First-principles data

Ag7Cu3 [C2/m] | TASK | D(E) averaged from about 0.2 eV below to about 0.2 eV above EF 0.242 states/eV per atom
tetragonal TiMn2Fe5 [I4/mmm, #139], (001) biaxial strain, ε = -1.5% | PBEsol (remark: doubtful: it relaxed to a cell whose proportions differ from the given one's by over 8%) | D(E) averaged from about 0.2 eV below to about 0.2 eV above EF 1.027 states/eV per atom | spin polarization P close to the Fermi level -9.72 % | maximum local spin moment 1.444 μ_B | elastic strain energy 6.028 meV/atom | average in-plane stress (tensile positive) -6.227 GPa
HNiSe2 [Pmn21] | BEEF-vdW | D(E) averaged from about 0.2 eV below to about 0.2 eV above EF 0.262 states/eV per atom
orthorhombic Zr2TaGe6 [C222, #21] | HSE06 | D(E) averaged from about 0.2 eV below to about 0.2 eV above EF 0.250 states/eV per atom
tetragonal YbScRh2Te2 [P-4m2, #115], (001) biaxial strain, ε = +0.5% | PBEsol (remark: doubtful: two programs disagree under PBEsol) | D(E) averaged from about 0.2 eV below to about 0.2 eV above EF 0.575 states/eV per atom
tetragonal LiCa2RuO6 [I4/m, #87], +1.6% axial strain in the [110] direction | AM05 | D(E) averaged from about 0.2 eV below to about 0.2 eV above EF 0.494 states/eV per atom | spin polarization P close to the Fermi level 31.21 % | maximum local spin moment 0.379 μ_B
γ-titanium monoaluminide, -0.5% axial strain in the [001] direction | LDA | D(E) averaged from about 0.2 eV below to about 0.2 eV above EF 0.909 states/eV per atom | Fermi-surface average of vF 3.671 10⁵ m/s | elastic strain energy 0.177 meV/atom | uniaxial tensile stress (negative in compression) -0.541 GPa
rhombohedral CoPt [R-3m, #166], P = 9 GPa | PBEsol | D(E) averaged from about 0.2 eV below to about 0.2 eV above EF 0.998 states/eV per atom | Fermi-surface average of vF 4.144 10⁵ m/s | spin polarization P close to the Fermi level -62.35 % | maximum local spin moment 1.809 μ_B [expt.: CoPt (P4/mmm): ordered moment = 1.7 μB (for Co, on a powder)]
monoclinic Ba2CaTaSe6 [C2/m, #12] | r²SCAN | D(E) averaged from about 0.2 eV below to about 0.2 eV above EF 0.473 states/eV per atom
trigonal Nb2Au4Cd3 [P-3m1, #164] | SOGGA | D(E) averaged from about 0.2 eV below to about 0.2 eV above EF 0.590 states/eV per atom
rhombohedral ZrRh4Ga3 [R-3m, #166], (0001) biaxial strain, ε = +2% | LDA | D(E) averaged from about 0.2 eV below to about 0.2 eV above EF 0.620 states/eV per atom
monoclinic ordered Y2Se0.5Te2.5 [C2/m, #12] | r²SCAN | D(E) averaged from about 0.2 eV below to about 0.2 eV above EF 0.067 states/eV per atom
tetragonal CrPt7 [I4/mmm, #139], -3% axial strain in the [001] direction | N12 | D(E) averaged from about 0.2 eV below to about 0.2 eV above EF 1.393 states/eV per atom | spin polarization P close to the Fermi level 35.26 % | maximum local spin moment 2.404 μ_B
tetragonal CaNiO2 [P4/mmm, #123], P = 4 GPa | r²SCAN-L (remark: doubtful: the average over energy may be far from the value at the Fermi level itself, and can even change the other way) | D(E) averaged from about 0.2 eV below to about 0.2 eV above EF 0.510 states/eV per atom
RuCo [Pmma] | BEEF-vdW | D(E) averaged from about 0.2 eV below to about 0.2 eV above EF 1.271 states/eV per atom | Fermi-surface average of vF 2.947 10⁵ m/s | spin polarization P close to the Fermi level 12.60 % | maximum local spin moment 0.890 μ_B
monoclinic MoCo2PtSi5 [Cm, #8] | LDA | D(E) averaged from about 0.2 eV below to about 0.2 eV above EF 0.163 states/eV per atom
RuS2 [P42/mnm] | PBEsol | D(E) averaged from about 0.2 eV below to about 0.2 eV above EF 0.376 states/eV per atom
tetragonal La4Al2O [I4/mmm, #139], sheared by +3.6% between the [110] and [001] axes | SG4 | D(E) averaged from about 0.2 eV below to about 0.2 eV above EF 0.911 states/eV per atom
trigonal SrZn2Sb2 [P-3m1, #164] | r²SCAN+rVV10 | D(E) averaged from about 0.2 eV below to about 0.2 eV above EF 0.023 states/eV per atom
Ca2PtCuAl4 [Amm2], on the lattice of Ba2PtCuAl4 | PBEsol+U+SOC | D(E) averaged from about 0.2 eV below to about 0.2 eV above EF 0.460 states/eV per atom
tetragonal V4Re [I4/m, #87] | r²SCAN | D(E) averaged from about 0.2 eV below to about 0.2 eV above EF 1.072 states/eV per atom
Co7Ir [P4/mmm] | MGGAC | D(E) averaged from about 0.2 eV below to about 0.2 eV above EF 0.871 states/eV per atom | spin polarization P close to the Fermi level -71.24 % | maximum local spin moment 2.031 μ_B
monoclinic CoPdAu2Sn4 [C2/m, #12], (100) biaxial strain, ε = -0.8% | r²SCAN | D(E) averaged from about 0.2 eV below to about 0.2 eV above EF 0.483 states/eV per atom | elastic strain energy 1.531 meV/atom | average in-plane stress (tensile positive) -1.478 GPa
monoclinic CoPt3Fe4 [C2/m, #12] | HSEsol | D(E) averaged from about 0.2 eV below to about 0.2 eV above EF 0.460 states/eV per atom | spin polarization P close to the Fermi level -47.56 % | maximum local spin moment 3.382 μ_B
hexagonal niobium dicarbide [P6/mmm, #191], in the NbB2 lattice | MS2 | D(E) averaged from about 0.2 eV below to about 0.2 eV above EF 0.493 states/eV per atom | Fermi-surface average of vF 7.780 10⁵ m/s
tetragonal Nb5Au3 [P4/mmm, #123] | r²SCAN | D(E) averaged from about 0.2 eV below to about 0.2 eV above EF 0.678 states/eV per atom | elastic stiffness c11 266.6 GPa | elastic stiffness c12 126.4 GPa | elastic stiffness c13 156.1 GPa | elastic stiffness c33 283.5 GPa | elastic stiffness c44 80.16 GPa
tetragonal Zr2MnZn [P4/mmm, #123], P = 2.5 GPa | PBEsol | D(E) averaged from about 0.2 eV below to about 0.2 eV above EF 0.785 states/eV per atom | Fermi-surface average of vF 3.390 10⁵ m/s
YbCuIn5 [P4/mmm] | r²SCAN (remark: doubtful) | D(E) averaged from about 0.2 eV below to about 0.2 eV above EF 0.354 states/eV per atom
rhombohedral In3GaNAs3 [R3m, #160], P = 2 GPa | LDA | D(E) averaged from about 0.2 eV below to about 0.2 eV above EF 0.129 states/eV per atom
Li8Pb [I4/mmm], on the lattice of Li8Ge | LDA (VWN) | D(E) averaged from about 0.2 eV below to about 0.2 eV above EF 0.384 states/eV per atom
trigonal InScPt2Ga2 [P-3m1, #164] | SCAN | D(E) averaged from about 0.2 eV below to about 0.2 eV above EF 0.390 states/eV per atom
Co2VSi2 [I4/mmm] | LAK (remark: doubtful: a missing or small moment may come from starting with too little spin, or none) | D(E) averaged from about 0.2 eV below to about 0.2 eV above EF 0.534 states/eV per atom